First-principles data

the learned potential PET-MAD, at its own relaxed structure and not DFT's run on orthorhombic PaO2F [Pnma] finished: volume after relaxation with a machine learning potential = 12.59 Å3/atom, formation energy ΔE_f with structures relaxed and evaluated by a machine-learned interatomic potential = -3.932 eV atom⁻¹, energy relative to competing phases from a machine-learning potential at its own optimized geometries = 39 meV atom⁻¹
DD-RSH-CAM with spin-orbit coupling run on defect stannite ZnIn2Se4 finished: calculated band gap = 2.1 eV [lab value: ZnIn2Se4 (I-42m): band gap 1.82 eV (film, 293 K, optical absorption)]
r²SCAN run on CaMgRhH6 [F-43m] finished: magnetic moment per atom = 0.0 μB per atom
PET-MAD run on GeTa4O12 [I-4] finished: temperature derivative of pressure at constant volume and 300 K from a machine-learned interatomic potential = 0.91 MPa/K
PBE run on cubic Fe3Sn [Pm-3m] finished: atomic volume = 14 Å3/atom [lab value: Fe3Sn (P63/mmc): volume 13.98 Å³/atom (diffraction)]
r2SCAN+U+rVV10 run on Cu2MnI4 [I-42m] finished: magnetic moment per atom = 0.0 μB per atom
r2SCAN+U run on NaScV3O5 [P2/m] finished: formation energy from the elements = -2.5 eV atom⁻¹
PBEsol run on rhombohedral Hg3Re2O8S2 [R-3m], compare: mixture finished: V_0 (PBEsol) = 21.88 Å3/atom, PBEsol formation energy = -1.139 eV atom⁻¹
r²SCAN run on trigonal CsVMo2O8 [P-3m1] (remark: the magnetic order is undecided) finished: largest local moment = 1.39 Bohr magnetons, μ_0M_s = 0.10 T
r²SCAN run on triclinic Ca3Mn2Fe3O12 [P1] (remark: the magnetic order is undecided) finished: largest local moment = 3.76 Bohr magnetons, μ_0M_s = 0.10 T, FM stabilisation energy against the most favourable competing order = -41 meV per magnetic atom
r2SCAN+rVV10 run on CuTe2Cl [Pcca] finished: formation energy from the elements = -0.4 eV atom⁻¹
PBE run on rhombohedral Sm2RuAl3 [R-3m] finished: volumetric mass density = 6.70 g/cm3, energy relative to the most stable decomposition products = 16 meV atom⁻¹, density of states at the Fermi level = 0.84 per eV per atom
r2SCAN+rVV10 run on rhombohedral Li6LuSb3 [R-3m] finished: calculated band gap = 0.3 eV
PBE run on monoclinic Lu2TaW2Si4 [P2_1/c] finished: volumetric mass density = 11.20 g/cm3, cohesive energy E_c = 6.34 eV atom⁻¹, density of states at the Fermi level = 0.42 per eV per atom
r²SCAN run on tetragonal SiO2 [I4/m] finished: atomic volume = 9 Å3/atom [lab value: SiO2 (P3121): volume 12.58 Å³/atom (diffraction)]
r2SCAN+U fit to orders, Monte Carlo run on monoclinic Cr2OCl2 [C2/c] finished: antiferromagnetic ordering temperature T_N by total-energy mapping = 163 K
r²SCAN run on tetragonal Mn3P [I-4] finished: volumetric mass density = 6.23 g/cm3, energy relative to the most stable decomposition products = 32 meV atom⁻¹, cohesive energy E_c = 3.65 eV atom⁻¹, density of states at the Fermi level = 0.58 per eV per atom [lab value: density 6.698 g/cm³ (X-ray)]
r2SCAN+U run on tetragonal FeAsO4 [I-4] finished: volumetric mass density = 3.03 g/cm3 [lab value: FeAsO4 (monoclinic, P21/c): density 4.32 g/cm³ (single crystal, specific gravity)]
PBE run on monoclinic Hf2GeO6 [C2/c] finished: atomic volume = 11 Å3/atom
r²SCAN run on orthorhombic CeOF2 [Pna2_1] finished: G = 39 GPa, Young's modulus E = 103 GPa
r²SCAN run on hexagonal Hf3Pd2CuAl3 [P-62m] finished: formation energy from the elements = -0.6 eV atom⁻¹
r²SCAN run on hexagonal CaRh3B2 [P6/mmm] finished: G = 111.9 GPa, Young's modulus E = 284 GPa
LDA run on B20 CoSi finished: volumetric mass density = 7.02 g/cm3, density of states at the Fermi level = 0.15 per eV per atom [lab value: density 6.5 g/cm³ (B20)]
r²SCAN run on triclinic Na4SnO4 [P-1] finished: atomic volume = 15 Å3/atom [lab value: volume 15.05 Å³/atom (293 K, diffraction)]